Computed values

We ran r²SCAN on cobalt chromium oxide (CoCr₂O₄) (F4̄3m, cubic) and found that its lattice constant a is 8.338 Å, its density is 5.199 g/cm³, its mean distance to the nearest neighbour is 1.974 Å, its shortest distance from Co to its first shell of neighbours is 1.966 Å and its longest distance from Co to its first shell of neighbours is 1.967 Å. Experiment gives CoCr2O4 (cubic, Fd-3m) a density of 5.14 g/cm³.

When tantalum niobium vanadium nitride (TaNbV₂N₄) (Pm, monoclinic) (-1.5% [100] uniaxial strain) is calculated with GGA-PBE, the lattice constant a is 7.326 Å, the lattice constant b is 2.883 Å, the lattice constant c is 7.463 Å, the density is 9.156 g/cm³, the mean distance to the nearest neighbour is 2.102 Å and the shortest distance from V to its first shell of neighbours is 2.046 Å.

We ran GGA-PBE on molybdenum ruthenium nickel silicide (Mo₃RuNi₂Si₃) (P3m1, trigonal) and found that its density of states within about 0.2 eV of the Fermi level is 0.309 states/eV per atom.

When InScPI (P4mm, tetragonal) (at p = 4.5 GPa) is calculated with rev-vdW-DF2, the volume is 22.9 Å³/atom.

When TiNbAl6 (Cmmm) (-1.5% uniaxial strain along [100]) is calculated with GGA-PBE, the density of states within about 0.2 eV of the Fermi level is 0.310 states/eV per atom, the energy relative to the unstrained cell is 3.220 meV/atom and the uniaxial stress, positive in tension is -4.488 GPa.

When rutile TiO2 (P42/mnm) is calculated with GGA-PBEsol (remark: doubtful), the lowest optical phonon at the zone centre (negative if imaginary) is 82.84 cm⁻¹.

When PtZr (Pm-3m) is calculated with WC, the density of states within about 0.2 eV of the Fermi level is 0.985 states/eV per atom and the mean Fermi velocity is 5.719 10⁵ m/s.

We ran LDA on the Pt-Cu-Al compound Pt₄CuAl₁₀ (I4/mmm, tetragonal) (+1.2% [110] uniaxial strain) and found that its density of states within about 0.4 eV of the Fermi level is 0.367 states/eV per atom.

We ran PBEsol+D3(BJ) on CsSnCl₂Br (P4/mmm, tetragonal) ((001)-plane biaxial strain: +1%) and found that its theoretical band gap is 0.56 eV. Experiment gives unstrained CsSnCl2Br (alloy, Pm-3m) a band gap of 2.42 eV (diffuse reflectance).

We ran GGA-PBEsol on strontium tin hafnium oxide (SrSnHf₂O₆) (P4/mmm, tetragonal) and found that its density is 7.865 g/cm³ and its lattice constant a is 4.113 Å.

When GeSn₂N₄ (Pm, monoclinic) (at p = 4 GPa) is calculated with r²SCAN, the mean electron effective mass is 0.17 m_e.

When Si₃Ge₂Sn (P3m1, trigonal) ((0001)-plane biaxial strain: +3.6%) is calculated with LAK, the volume is 25.7 Å³/atom.